At the GGA-PBEsol level, Zn2PI (space group P-6m2) (under 0.5 GPa) (remark: without LO-TO splitting) shows a highest optical phonon frequency at Γ of 228 cm^-1. According to GGA-PBE, ZrSnSe4 (space group P-4m2) (remark: without LO-TO splitting) has a highest optical phonon frequency at Γ of 222 cm^-1. As measured, unstrained BaZrO3 (cubic perovskite, Pm-3m) has a highest zone-centre phonon of 520 cm⁻¹ (ceramic, IR spectroscopy). According to LDA, cubic BaZrO3 (space group Pm-3m) (+1.6% uniaxial strain along [111]) (remark: without LO-TO splitting) has a highest optical phonon frequency at Γ of 521 cm^-1. At the PET-OMat-S (machine-learned potential) level, YHfCo11 (space group Imm2) (remark: without LO-TO splitting) shows a highest optical phonon frequency at Γ of 323 cm^-1.